Computed values

formula, space group, system, method, V/N [A^3/atom], expt.
NbMoV2Se8, "Pmmm, orthorhombic", -, PBE, 22, -
PbGe2WO8, Cmm2, -, PBEsol, 11, -
MoCo2Al, Fm-3m, +3% uniaxial strain along [001], EAM (force field), 14, -
W2CrO9, "P-3m1, trigonal", -, MACE-MPA-0 (machine-learned potential), 14, -
Pb2ZrTiO6, I4/m, -0.8% biaxial strain in the (001) plane, PET-OMat-S (machine-learned potential), 13, -
CsVMo2O8, P-3m1, at 4 GPa, PBE+U, 17, CsVMo2O8 (P-3m1) at ambient pressure: volume = 18.45 Å³/atom (diffraction)
BaSrTiSnO6, "Pmm2, orthorhombic", -, r²SCAN, 13, -
TiNb2TaC4, "P2/m, monoclinic", -, PET-MAD-S 1.6 (machine-learned potential), 11, -